Crystal, Symmetry, System, observed, Method, Remark, Result
orthorhombic Tl₃TaTe₄, Pnma, -, -, r2SCAN+rVV10, -, volume 36.9 Å^3/atom
hexagonal Nb₂W₅C₄O₂N₂, P6₃/mmc, -, -, DFT-r2SCAN, -, volume 10.8 Å^3/atom
Ti3SnO8, Immm, -, -, DFT-HSE06, -, theoretical lowest direct bandgap 3.44 eV; theoretical band gap including spin-orbit coupling 3.44 eV; calculated density 5.03 g/cm3; formation energy with respect to competing phases 50 meV/atom
monoclinic Mg₃HgO₂F₄, C2/m, -, -, DFT-HSE06, -, volume 14.7 Å^3/atom
hexagonal Hf₇B₁₀N₂ (0001) surface, P-6m2, -, -, DFT-r2SCAN, -, specific surface energy 2.93 J m-2
monoclinic Rb₂CaHfO₄, P2/c, -, -, "r2SCAN+U ΔSCF, scaled to measurement", -, estimated position of the lowest-energy 4f–5d absorption of trivalent cerium 2.25 eV
orthorhombic Ba₃VSe₅, Pnma, -, -, r2SCAN+rVV10, -, calculated density 5.17 g/cm3; formation energy with respect to competing phases -4 meV/atom; cohesive energy (E_coh) 4.69 eV atom⁻¹
orthorhombic VSi₄, C222, -, -, "r2SCAN, for its lowest face", -, E_surf 0.28 J m-2; work function Φ 4.53 eV
low-temperature phase manganese bismuth, P6₃/mmc, -, -, DFT-r2SCAN, -, bulk elastic modulus 49 GPa
rhombohedral Te₁₅SeO₄₈, R-3, -, -, r2SCANh, -, magnetic moment per atom 0.00 μB/atom
tetragonal Hf₂CuGe₃Te, P4/nmm, -, -, r2SCAN+rVV10, -, magnetic moment per atom 0.00 μB/atom
monoclinic BiMg₆RhSn₁₀O₃₀, Cm, -, -, DFT-HSE06, -, volume 12.9 Å^3/atom
Sr3AsI3, I4132, (310) surface, -, DFT-r2SCAN, -, specific surface energy 0.29 J m-2
orthorhombic K₂CuVSe₄, Fddd, -, -, r2SCAN+rVV10, -, shear modulus μ 11 GPa; Young's modulus (Y) 30 GPa
triclinic K₁₄Ni₈Sn₉O₃₂, P1, V_Sn⁰ defect, -, r2SCAN+U, -, M_tot(with vacancy) − M_tot(pristine) 0.00 μ_B
BaBi2Te2O12, P-3, -, -, G0W0@r2SCAN, -, theoretical electronic energy gap E_g in the G0W0 approximation 3.40 eV
hexagonal CsScO₂, P6₃/mmc, -, -, r2SCAN+rVV10, -, calculated density 5.47 g/cm3; formation energy with respect to competing phases 77 meV/atom; cohesive energy (E_coh) 5.56 eV atom⁻¹
AgAsO3, Fd-3m, (210) surface, -, DFT-r2SCAN, perhaps lowered by a distortion, specific surface energy 0.80 J m-2
orthorhombic La₂PdGe₆, Cmce, Hᵢ defect, -, DFT-r2SCAN, -, H–host binding energy for a single guest atom -0.16 eV; lattice volume expansion due to a single hydrogen interstitial 0.6 Å3; M_tot(host cell + one H atom) − M_tot(host cell) 0.00 μ_B
Mg2CdZnO4, I-42m, -, -, DFT-HSE06, -, formation enthalpy -1.97 eV atom⁻¹
cubic tetraarsenic hexoxide, -, -, volume = 16.98 Å³/atom (diffraction), DFT-r2SCAN, -, volume 17.6 Å^3/atom
orthorhombic In₈AlAs₉, Cmc2₁, -, -, r2SCAN+rVV10, -, shear modulus μ 29 GPa; Young's modulus (Y) 76 GPa
moganite (silica), C2/c, Heᵢ defect, -, DFT-r2SCAN, -, He–host binding energy for a single guest atom -0.42 eV; lattice volume expansion due to a single helium interstitial 12.2 Å3
tetragonal Ca₄PdO₅, I4/m, -, -, r2SCAN+rVV10, -, magnetic moment per atom 0.00 μB/atom
Y11AgNb3IO28, P2, (10-2) surface, -, DFT-r2SCAN, -, specific surface energy 1.17 J m-2
trigonal PdAg₄Au₇, P-3m1, -, -, DFT-r2SCAN, -, volume 17.2 Å^3/atom
monoclinic CuMg₂AlTe₄, Pc, -, -, r2SCAN+rVV10, -, volume 30.1 Å^3/atom
TiVInC, P63mc, -, -, DFT-r2SCAN, the magnetic order is undecided, maximum local moment m_max 0.44 μ_B; volume magnetization μ_0M 0.00 T; magnitude of the spin polarization at the Fermi level 0.00 %; FM stabilisation energy against the most favourable competing order -2 meV per magnetic atom
triclinic Al₂Si₂O₇, P-1, -, -, DFT-r2SCAN, -, magnetic moment per atom 0.00 μB/atom
Sr3V2O8, R-3m, neutral O vacancy, -, r2SCAN with the RPA's correction, -, O vacancy formation energy with RPA correction 5.12 eV
Ca(OH)2, P-3m1, -, -, "the study of doping limits (r2SCAN+rVV10, against HSE06's band edges)", -, n-type Fermi-level limit below E_C 1.84 eV
MgIn2Te4, P-42m, -, -, DFT-PBEsol, -, volume 34.5 Å^3/atom